Simulation summary

When NaAlGeO4 [P63] is calculated with HSE06, the calculated direct band gap is 5.72 eV.
When Ca₃SnH₂ [Cmcm, #63] is calculated with HSE06, the calculated direct band gap is 0.56 eV, the calculated energy gap including spin-orbit interaction is 0.51 eV, the calculated density is 3.02 g/cc and the energy relative to the most stable decomposition products is -30 meV/atom.
When ZnGeS₂ [Pnma, #62] is calculated with HSE06, the calculated direct band gap is 2.40 eV.
When Cs3K2ThP3 [C2/m] is calculated with HSE06, the calculated direct band gap is 1.89 eV.
We ran r2SCAN on Lu₃In₂Ga₇O₁₈ [Cm, #8] and found that its calculated direct band gap is 2.82 eV.
When La₃BiO₄F₄ [P4̄3m, #215] is calculated with HSE06, the calculated direct band gap is 4.89 eV and the calculated energy gap including spin-orbit interaction is 3.57 eV.
When Ag₂MoO₄ [Fd3̄m, #227] is calculated with HSE06, the calculated direct band gap is 3.60 eV. Experiment gives it an optical gap of 3.38 eV (the highest of five samples, the lowest being 3.30 eV, at an unstated temperature, by diffuse reflectance, on a powder).
We ran HSE06 on hexagonal Li₃P and found that its calculated direct band gap is 2.82 eV.
When Cs₃Mn₂GeCl₉ [P3̄m1, #164] is calculated with HSE06, the calculated direct band gap is 4.19 eV.
When HoOCl [P4/nmm, #129] is calculated with HSE06 (remark: 4f levels left out), the calculated direct band gap is 6.54 eV.
We ran HSE06 on LiLa4CuO8 [Cmmm] and found that its calculated direct band gap is 2.81 eV, its calculated density is 6.91 g/cc and its energy relative to the most stable decomposition products is 14 meV/atom.
When Cs₂NaSbCl₆ double perovskite [Fm3̄m, #225] is calculated with HSE06, the calculated direct band gap is 4.07 eV.
When Sn₂SiF₈ [C2, #5] is calculated with HSE06, the calculated direct band gap is 6.09 eV.
When Lu₂TeS₂ [R3̄m, #166] is calculated with HSE06, the calculated direct band gap is 3.60 eV.
When BaCdTi2O6 [Pmc21] is calculated with HSE06, the calculated direct band gap is 4.15 eV.
We ran HSE06 on CaGe2As2S2 [P-3m1] and found that its calculated direct band gap is 1.32 eV.